First-principles data

## layered hexagonal AlN (P6_3/mmc, no. 194), (0001)-oriented surface, film 14.6 angstroms in thickness
HSE06@PBE results
electron affinity: 1.7 eV
lab value: AlN (P63mc): electron affinity = 1.9 eV

## orthorhombic ordered Zr0.5Ti0.5O2 (P2_12_12, no. 18), (001)-oriented surface, film 11.4 angstroms in thickness
PBE results
ionization potential: 4.7 eV

## monoclinic YCI (C2/m, no. 12)
rev-vdW-DF2 results
volume: 24 Å³/atom
lab value: volume = 24.03 Å³/atom (diffraction)

## trigonal InGaAlN3 (P3m1, no. 156), gallium-site zinc, substitution level 1/4
PBEsol results
lattice constant a: 3.253 Å
lattice constant c: 8.114 Å
mean distance from the doped site to its 4 nearest neighbours: 2.036 Å
change in volume per atom: 0.069 %

## cubic ScTaRu2 (Fm-3m, no. 225)
LDA results
remark: doubtful: it includes the strain energy of another functional's geometry
formation energy: -0.6 eV/atom

## orthorhombic PdPtS2 (Pmm2, no. 25), (110)-oriented surface, film 9.0 angstroms in thickness
PBEsol results
mean distance to the nearest neighbour: 2.263 Å
distance between the film's outermost nuclei: 7.374 Å
shortest distance between two atoms: 2.221 Å

## tetragonal Ag6InSn (P4/mmm, no. 123), neutral vacant indium site, 32 atoms per supercell, pure elements as reference
SevenNet-l3i5 (machine-learned potential) results
formation energy: 0.8 eV

## orthorhombic Na2LiN3O6 (Imm2, no. 44), (010)-oriented surface, film 10.3 angstroms in thickness
revPBE results
electron affinity: 2.6 eV